First-principles data

crystal	space group	case	theory	remark	ω_max(Γ) [1/cm]	measured
Ba2IrO4	I4/mmm	uniaxially strained by +3% along [100]	LDA	without LO-TO splitting	683	-
NbBGe2	P3m1	-	r2SCAN	without LO-TO splitting	538	-
ordered Mg0.4Zn0.6S0.8Se0.2	R3m	-	PBEsol	without LO-TO splitting	399	-
AgGaSeTe	P4/mmm	-	PBE	without LO-TO splitting	152	-
tetragonal BaTiO3	P4mm	under biaxial strain of -1% in the (001) plane	PBE	without LO-TO splitting	600	unstrained BaTiO3 (P4mm): highest zone-centre phonon 515 cm⁻¹ (single crystal, Raman)
WSSe	-	2D sheet, -0.8% equibiaxial in-plane strain	PET-MAD-S 1.6 (machine-learned potential)	without LO-TO splitting	406	-
SrCaSn2O6	I-42m	-	MACE-MPA-0 (machine-learned potential)	without LO-TO splitting	726	-
RuO2	P42/mnm	+1% uniaxial strain along [001]	PET-MAD-S 1.6 (machine-learned potential)	without LO-TO splitting	703	unstrained RuO2 (rutile, P42/mnm): highest zone-centre phonon 715 cm⁻¹ (B2g, highest of Raman-active modes only, Raman scattering)
Ti3Nb3SnSb	R3	-	PET-OMat-S (machine-learned potential)	without LO-TO splitting	250	-
Y2Sc2InN5	R3m	-	SevenNet-l3i5 (machine-learned potential)	without LO-TO splitting	590	-
Li2PdGa	F-43m	-	vdW-DF2	without LO-TO splitting	366	-
TaMn2	P63/mmc	+1.6% biaxial strain in the (0001) plane, other dimensions held	PBEsol	without LO-TO splitting	292	-
CaF2-type CoSi2	-	-	GFN1-xTB (tight binding)	without LO-TO splitting	337	-
TaTe4	P4/mcc	-	PBE	without LO-TO splitting	174	-
TaCoNi2Al2	Amm2	-	MACE-MPA-0 (machine-learned potential)	doubtful: it relaxed to a cell whose proportions differ from the given one's by over 8%; without LO-TO splitting	312	-
WMoSe2Te2	P-6m2	-	rev-vdW-DF2	without LO-TO splitting	330	-